| crystal | symmetry | case | functional | remark | result | experimental value |
|---|---|---|---|---|---|---|
| Ta₄AlW₅ | P4/mmm, No. 123 | - | PET-OMat-S (machine-learned potential) | - | energy of formation -0.03 eV/atom | - |
| Cs₃SO₄Br | P-43m, No. 215 | - | SevenNet-l3i5 (machine-learned potential) | - | volume 29.2 Å³/atom | - |
| Sr2PdLiAs2 | Pmma | - | r2SCAN | doubtful: it includes the strain energy of another functional's geometry | energy relative to the Amm2 order 27.13 meV/atom | - |
| Ag₃BiSe₄ | I-42m, No. 121 | (001) in-plane biaxial strain of -1.2% | vdW-DF-cx | - | density of states within about 0.2 eV of the Fermi level 0.650 states/eV per atom; energy relative to the unstrained cell 1.058 meV/atom; mean in-plane stress, positive in tension -0.186 GPa | - |
| LaSnO | P4/nmm, No. 129 | - | BLYP | - | volume 25.2 Å³/atom | - |
| C12H12Br2Cl2AuN2 | P-1 | +2.4% uniaxial strain along [100] | HSE06+D3(BJ) | - | volume 12.5 Å³/atom | - |
| ZrW₃Si₂ | Fmm2, No. 42 | - | HSE06 | - | density of states within about 0.2 eV of the Fermi level 0.536 states/eV per atom | - |
| Pt₇Ir | Fm-3m, No. 225 | - | HSEsol | - | computed band gap 0.00 eV | - |
| CoPt₇ | Fm-3m, No. 225 | (001) in-plane biaxial strain of -2% | LDA | doubtful | magnetocrystalline anisotropy (positive for an easy axis) 0.004 meV/atom; magnetocrystalline anisotropy per volume (positive for an easy axis) 0.046 MJ/m³ | - |
| Mn₂NiSn | P4/mmm, No. 123 | - | r2SCAN | - | volume 15.2 Å³/atom | - |
| La₂TiZnAs₂O₂ | P-4m2, No. 115 | +1.5% [100] uniaxial strain | HSE06 | - | density of states within about 0.2 eV of the Fermi level 0.351 states/eV per atom; energy relative to the unstrained cell 1.650 meV/atom; uniaxial stress, positive in tension 1.914 GPa | - |
| Pb5CdSe3Te3 | P3m1 | -1.5% biaxial strain in the (11-20) plane | r2SCAN | - | mean electron mass 0.19 m_e | - |
| ordered W₁.₅Mo₀.₅CuAl₅ | P4/mmm, No. 123 | (001) in-plane biaxial strain of -1% | r2SCAN | - | lattice constant a 5.260 Å; lattice constant c 8.235 Å; density 7.611 g/cm³; mean distance to the nearest neighbour 2.630 Å; shortest distance from Cu to its first shell of neighbours 2.630 Å; longest distance from Cu to its first shell of neighbours 2.708 Å | - |
| ordered AlSBr₀.₂₅Cl₀.₂₅I₀.₅ | P1, No. 1 | - | B3LYP | - | computed band gap 3.27 eV | - |
| C14H20CuF12N2O2 | P2/c | - | r2SCAN+D3(BJ) | - | lowest optical phonon at the zone centre (negative if imaginary) 17.29 cm⁻¹ | - |
| 1T-PtS2 | P-3m1 | +2.25% shear strain between [11-20] and [0001] | DD-r2SCANH | - | computed band gap 1.12 eV | unstrained PtS2 (P-3m1): band gap 0.95 eV |
| Co₄Cu₃ | I4/mmm, No. 139 | -3% [100] uniaxial strain | MEAM (force field) | - | volume 11.3 Å³/atom | - |
| In2PdHg2Cl8 | C2/m | - | r2SCAN | doubtful: it includes the strain energy of another functional's geometry | energy of formation -0.84 eV/atom | - |
| PdF2-type cobalt fluoride | - | ↑↑ spin arrangement | PBEsol | - | lattice constant a 4.967 Å; density 5.253 g/cm³; mean distance to the nearest neighbour 2.030 Å | CoF2 (P42/mnm): density 4.46 g/cm³ (298 K) |
| SbCl5 | P21/c | at 4 GPa | r2SCAN+D3(BJ) | - | volume 22.9 Å³/atom | SbCl5 (P21/c) at ambient pressure: volume 27.27 Å³/atom (diffraction) |
| C₁₆H₆N₄O₄ | P2₁, No. 4 | external pressure of 3 GPa | HSE06+D3(BJ) | doubtful: the cell isn't fully relaxed | computed band gap 1.85 eV | - |
| CaRuC | P4/nmm, No. 129 | - | PET-OMat-S (machine-learned potential) | - | bulk modulus 55 GPa | - |
| Mg₂NiAl | P6₃/mmc, No. 194 | -0.75% [1-100] uniaxial strain | EAM (force field) | - | volume 19.0 Å³/atom | - |
| zinc aluminate spinel | - | under biaxial strain of +3.6% in the (111) plane, other dimensions fixed | r2SCANh | - | computed smallest direct gap 4.909 eV | - |
| Hf₆AlGa₂N₃ | C2/m, No. 12 | - | r2SCAN+SOC | doubtful: it includes the strain energy of another functional's geometry | energy of formation -1.14 eV/atom | - |
| YO₂ | Fm-3m, No. 225 | - | r2SCAN | - | reflectance at 589 nm 64.16 %; refractive index at 589 nm 0.390; extinction coefficient at 589 nm 1.556; refractive index at 193 nm 1.965; extinction coefficient at 193 nm 0.002 | - |
| Ba₂IrCuCd₄ | Amm2, No. 38 | - | SOGGA | - | density of states within about 0.2 eV of the Fermi level 0.541 states/eV per atom | - |
| gamma''-NbNi₃ | - | - | AM05 | - | density of states within about 0.2 eV of the Fermi level 0.427 states/eV per atom; mean Fermi velocity 3.951 10⁵ m/s | - |
| Zr₂VCr₂N₅ | R3m, No. 160 | - | PBEsol | - | volume 9.8 Å³/atom | - |
| Sc4IrCu3 | I4/mmm | I4/mmm order with 42% unlike pairs | HISS | - | density of states within about 0.4 eV of the Fermi level 0.475 states/eV per atom | - |
| Rb₂SrZn₂S₄ | C2/m, No. 12 | - | PBEsol | without LO-TO splitting | top optical phonon 321 cm-1 | - |
| β-sodium azide | - | - | rSCAN | doubtful: it includes the strain energy of another functional's geometry | energy of formation -0.12 eV/atom | formation enthalpy 21.25 kJ/mol (298 K) |